Calculated properties

[MACE-MPA-0+D3(BJ) (machine-learned potential)] ordered MgS0.8Te0.2 (R3m, #160): ΔHf = -1.33 eV/atom
[DFT-PBEsol] wurtzite GaN, [1-100] axis strained uniaxially by -1.2% (remark: without LO-TO splitting): top zone-centre optical mode = 681 cm⁻¹; vs experimental value: unstrained GaN (P63mc): highest zone-centre phonon 692 cm⁻¹ (300 K, inelastic x-ray scattering)
[DFT-r2SCAN] Au5Pt (Cmmm, #65), -3.6% isotropic strain within the (100) plane: lattice constant a = 4.400 Å, unit cell dimension b = 11.64 Å, unit cell dimension c = 3.927 Å, density = 19.48 g/cc, average nearest-neighbor distance = 2.751 Å, minimum first-shell coordination distance d_min of Au = 2.746 Å
[DFT-PBEsol] V2Ca2O7 (C2/m, #12): B0 = 78 GPa
[HSE06+D3(BJ)] BiPTe2Br2 (Pm): highest phonon frequency at q = 0 for the cell used in the calculation = 323.7 cm⁻¹
[DFT (LDA)] ordered InAs0.25Sb0.75 (Pmm2, #25): min. optical phonon freq. at Γ (imag. as negative) = 37.54 cm⁻¹
[PET-MAD-S 1.6 (machine-learned potential)] InTa3 (P4/mmm, #123), (100) biaxial strain, ε∥ = +2.4%, ε⊥ = 0: E_strained − E_unstrained = 20.40 meV atom⁻¹, avg. in-plane stress (+ = tension) = 6.831 GPa
[DFT-r2SCAN] AlCo2FeC (P4/mmm, #123), +2% isotropic strain within the (100) plane: min. optical phonon freq. at Γ (imag. as negative) = 83.49 cm⁻¹
[SevenNet-l3i5 (machine-learned potential)] V3Ta2C2N3 (P3m1, #156) (remark: without LO-TO splitting): top zone-centre optical mode = 906 cm⁻¹
[optB86b-vdW] PtZn2Au (P4/mmm): DOS near EF (about ±0.4 eV) = 0.293 states/eV per atom
[DFT-PBEsol] PdCa2Ge (Amm2, #38): DOS near EF (about ±0.2 eV) = 0.652 states/eV per atom, mean magnitude of the group velocity on the Fermi surface = 3.935 10⁵ m/s, shear modulus (VRH average) = 16.28 GPa, polycrystalline Young's modulus (Hill) = 43.69 GPa, Drude ħω_p (rms average over x, y and z) = 3.853 eV, direction-averaged ρλ = 16.53 10⁻¹⁶ Ω m²
[SOGGA] Ge2Sn2S3Se (Pm, #6): V/N = 21.6 Å3/atom
[DFT-PBEsol] In2AuIr (Pmmm, #47): min. optical phonon freq. at Γ (imag. as negative) = 35.96 cm⁻¹
[rVV10] Zr3TiSeTe7 (Pm, #6): ΔHf = -0.84 eV/atom
[DFT-HSE06] Al2BaO4 (C2, #5): ΔHf = -3.22 eV/atom; vs experimental value: Al2BaO4 (P63): formation enthalpy -2327.6 kJ/mol, or -3.4462 eV/atom (298 K)
[DFT-r2SCAN] tetragonal WSrO4, [110] axis strained uniaxially by +1.5%: min. optical phonon freq. at Γ (imag. as negative) = 76.42 cm⁻¹, average electronic part of the relative permittivity = 3.333, directionally averaged long-wavelength refractive index = 1.826; vs experimental value: unstrained WSrO4 (scheelite, I41/a): refractive index 1.8696 (at 546.1 nm, in the basal plane)
[SCAN+rVV10] CdPbS2 (R3m), on the lattice of CdHgS2: calculated band-gap energy = 1.01 eV
[DFT-PBEsol] CsCl-type InRh (Pm-3m, #221) (remark: without LO-TO splitting): top zone-centre optical mode = 179 cm⁻¹
[DFT-PBEsol] SrCuGa3 (I4mm): min. optical phonon freq. at Γ (imag. as negative) = 83.64 cm⁻¹, ρab (phonon-limited, 300 K) = 11.40 μΩ·cm, phonon-limited resistivity along the c axis at room temperature = 14.83 μΩ·cm, λ = 0.418, average distance an electron travels between collisions at room temperature = 10.02 nm
[HSE06+D3] HfSeH2 (R-3m, #166) (remark: without LO-TO splitting): top zone-centre optical mode = 1396 cm⁻¹
[DFT-PBEsol] ordered In0.25Al0.75N (R3m, #160), +2.4% isotropic strain within the (0001) plane: lattice strain perpendicular to the (0001) planes = -1.043 %
[r²SCAN+D3(BJ)-ATM] Rb3KPo2 (P-4m2): electron band mass = 0.27 m_0
[DFT-HSE06] Al2GaP2Sb (I-4m2, #119), uniaxial ε_[001] = -3.6%, ε⊥ = 0: calculated band-gap energy = 1.56 eV
[DFT-r2SCAN] FeV5 (P4/mmm, #123) (remark: without LO-TO splitting): top zone-centre optical mode = 325 cm⁻¹
[DFT-r2SCAN] InTl2KBr4 (P2/m, #10), -0.8% isotropic strain within the (100) plane: calculated band-gap energy = 2.09 eV
[TM] IrB (Pnma, #62): ΔHf = -0.18 eV/atom
[DFT-r2SCAN] Ti2K2O5 (C2/m, #12): lattice constant a = 11.37 Å, unit cell dimension b = 3.783 Å, unit cell dimension c = 6.617 Å, density = 3.008 g/cc, average nearest-neighbor distance = 2.009 Å, lattice angle β of the conventional cell = 99.79 °
[DFT-r2SCAN] ordered TcAs1.5P2.5 (P1, #1), constrained to the Mn2As3P5 lattice (remark: without LO-TO splitting): top zone-centre optical mode = 529 cm⁻¹
[PET-MAD-S 1.6+D3(BJ) (machine-learned potential)] LiNbRhGa (F-43m): shear modulus (VRH average) = 66.55 GPa, polycrystalline Young's modulus (Hill) = 175.4 GPa, C11 = 202.9 GPa, C12 = 138.9 GPa, C44 = 108.2 GPa, νH = 0.318
[DFT-HSE06] CdGeTeO6 (P312, #149) (remark: without LO-TO splitting): top zone-centre optical mode = 738 cm⁻¹
[DFT-r2SCAN] Ti3W5 (C2): DOS near EF (about ±0.2 eV) = 0.922 states/eV per atom
[SevenNet-l3i5 (machine-learned potential)] Al4La4SeS (C2/m, #12): min. optical phonon freq. at Γ (imag. as negative) = 69.51 cm⁻¹